Calculated properties

Q: What does HISS+SOC give for orthorhombic InAl3AsSb3 (Amm2)?
A: The calculated band-gap energy is 1.1 eV.

Q: What does HSE06 hybrid DFT give for tetragonal Ir2AgAuSn8 (I4/mmm) (+4.5% shear strain between [001] and [100])?
A: The calculated band-gap energy is 0.0 eV.

Task: estimate the PBE0 result for orthorhombic PbHg2ZnTe2S2 (Pmm2).
Answer: calculated band-gap energy 1.3 eV

Task: estimate the DFT (PBEsol) result for rhombohedral CsFeF6 (R-3m).
Answer: calculated band-gap energy 1.7 eV

Task: estimate the HSE06 hybrid DFT result for rhombohedral CdGaSbS (R3m) (-0.8% biaxial strain in the (11-20) plane).
Answer: calculated band-gap energy 0.9 eV

Q: What does PBEsol+D4 give for zinc-blende MgSe (F-43m)?
A: The calculated band-gap energy is 2.6 eV.
When it is measured, the band gap is 4.0 eV (zincblende).

Task: estimate the HSE12 result for orthorhombic Ta3B4 (Immm).
Answer: calculated band-gap energy 0.0 eV

Task: estimate the r2SCAN meta-GGA result for hexagonal Mo2BSi (P63/mmc) (on the lattice of Mo2BGe).
Answer: calculated band-gap energy 0.0 eV

Task: estimate the HSE06 hybrid DFT result for tetragonal LaGa2Ge2 (I4/mmm).
Answer: calculated band-gap energy 0.0 eV

Q: What does r²SCAN+SOC give for cubic WAl3 (Pm-3m)?
A: The calculated band-gap energy is 0.0 eV.

Q: What does HSE06 hybrid DFT give for tetragonal Sc2CuAg (P4/mmm)?
A: The calculated band-gap energy is 0.0 eV.

Task: estimate the DFT-LDA result for monoclinic RbK2InCl4 (P2/m) (-0.75% biaxial strain in the (001) plane).
Answer: calculated band-gap energy 3.3 eV

Task: estimate the WC result for orthorhombic GaAlAsSb (Pmm2) (-0.5% biaxial strain in the (001) plane) (remark: doubtful: the gap is so narrow that the bands may be crossed or inverted).
Answer: calculated band-gap energy 0.1 eV

Task: estimate the HSE06 hybrid DFT result for monoclinic Na2Al2S3Te (C2).
Answer: calculated band-gap energy 4.0 eV

Task: estimate the HSE06 hybrid DFT result for monoclinic La2GaGe3 (C2).
Answer: calculated band-gap energy 0.0 eV

Task: estimate the HSE12s result for tetragonal SrZrCo2 (P4/mmm) (on the lattice of CaZrCo2).
Answer: calculated band-gap energy 0.0 eV

Task: estimate the HSE06 hybrid DFT result for Na2PbCdCl6 (R3).
Answer: calculated band-gap energy 4.5 eV

Task: estimate the HSE06 hybrid DFT result for trigonal K2AgIrCl6 (P-3m1).
Answer: calculated band-gap energy 3.5 eV

Task: estimate the HSE06 hybrid DFT result for ZnO (F-43m) (-2.4% uniaxial strain along [110], other dimensions held).
Answer: calculated band-gap energy 2.4 eV
Experiment gives unstrained ZnO (zinc blende, F-43m) a band gap of 3.27 eV.

Q: What does HSE06 hybrid DFT give for cubic inverse perovskite Ca3GeO?
A: The calculated band-gap energy is 0.5 eV.
Measurements on Ca3GeO (Imma) find a band gap of 0.8 eV (powder, diffuse reflectance).

Task: estimate the HSE06 hybrid DFT result for orthorhombic TiNiGe (Pnma) (-1% uniaxial strain along [010]).
Answer: calculated band-gap energy 0.0 eV

Q: What does HSE06 hybrid DFT give for monoclinic Sr3Ca3GeO8 (C2/m) (-1.5% biaxial strain in the (001) plane)?
A: The calculated band-gap energy is 3.6 eV.

Q: What does DFT (PBEsol) give for orthorhombic SrLaPd6Au4 (Immm)?
A: The calculated band-gap energy is 0.0 eV.

Task: estimate the GW (G0W0@HSE06) result for trigonal MgH2CdO2Cl2 (P3m1).
Answer: calculated band-gap energy 5.8 eV

Task: estimate the HSE06 hybrid DFT result for inverse perovskite La3InO (+0.75% uniaxial strain along [110]).
Answer: calculated band-gap energy 0.0 eV
Experiment gives unstrained La3InO (perovskite, Pm-3m) a band gap of 0 eV (a metal, no gap).

Q: What does HSE06 hybrid DFT give for rhombohedral InAl4SbAs4 (R3m) (+0.5% biaxial strain in the (11-20) plane)?
A: The calculated band-gap energy is 1.3 eV.

Task: estimate the mTASK result for Mg2SeTe (I-42d).
Answer: calculated band-gap energy 5.0 eV

Task: estimate the GLLB-SC result for chalcopyrite copper gallium disulfide (+1.5% biaxial strain in the (001) plane, other dimensions held).
Answer: calculated band-gap energy 2.0 eV
Experiment gives unstrained CuGaS2 (chalcopyrite, I-42d) a band gap of 2.43 eV (300 K).

Task: estimate the PBEsol+DMFT result for rhombohedral Ti2PdAl3 (R-3m).
Answer: calculated band-gap energy 0.0 eV

Task: estimate the WC+SOC result for Sc4NiCu3 (P4/mmm).
Answer: calculated band-gap energy 0.0 eV

Task: estimate the HSE06 hybrid DFT result for 2H-YCuO2 (P63/mmc) (+1% biaxial strain in the (0001) plane, other dimensions held).
Answer: calculated band-gap energy 3.9 eV
As measured, unstrained YCuO2 (phase not stated) has an optical gap of 3.5 eV.

Task: estimate the DD-r²SCANH result for tetragonal SrMg2H6 (P4/mmm).
Answer: calculated band-gap energy 5.0 eV